According to DFT (PBEsol), NiCrTe2 (P-3m1) (+1.5% uniaxial strain along [11-20]) has a mean transverse strain of -0.491 %. According to DFT (r2SCAN), SnTiCu (P63mc) has a calculated band gap of 0.00 eV. At the DFT (PBEsol) level, ReO3-type tungsten(VI) oxide (+1.5% biaxial strain in the (001) plane) shows a lowest optical phonon at the zone centre (negative if imaginary) of -345.1 cm⁻¹. As measured, unstrained PbPdO2 (Imma) has a volume of 15.05 Å³/atom (diffraction). At the DFT (PBE) level, PbPdO2 (Imma) (+1.5% uniaxial strain along [001]) shows a volume of 15.9 Å³ per atom. According to DFT (PBEsol), ordered Hf0.75Zr0.25O2 (P1) has a lattice constant a of 5.091 Å, a lattice constant b of 5.172 Å, a lattice constant c of 5.258 Å, a density of 9.183 g/cm³ and a mean distance to the nearest neighbour of 2.070 Å. At the GFN1-xTB (tight binding) level, GeSi2 (Imma) (at 6 GPa) shows a lowest optical phonon at the zone centre (negative if imaginary) of 75.43 cm⁻¹. According to DFT (LDA), LiInO (P-42m) (remark: doubtful: it includes the strain energy of another functional's geometry) has a formation energy of -1.14 eV per atom. According to PET-OMat-S (machine-learned potential), NiCoFe2 (P4/mmm) (-2% biaxial strain in the (001) plane) has an energy relative to the unstrained cell of 4.580 meV/atom and a mean in-plane stress, positive in tension of -2.652 GPa. At the DFT (PBE) level, TiNbTa4C4 (C2/m) shows a density of states within about 0.2 eV of the Fermi level of 0.277 states/eV per atom. Experimentally, LaTiO3 (Pnma) has an ordered moment of 0.57 μB (for Ti, at a low temperature, by neutron diffraction, on a powder). According to DFT (PBE), lanthanum titanium trioxide (LaTiO3) (P-3m1) (at 10 GPa) has a largest spin moment on one atom of 0.338 μB. According to DFT (PBEsol), a 2D form of cupric fluoride (CuF2) (+1.2% biaxial strain in its plane) has a largest spin moment on one atom of 0.000 μB. At the DFT (LDA) level, ordered Sn0.5Ge2.5C (P3m1) shows a density of states within about 0.2 eV of the Fermi level of 0.363 states/eV per atom.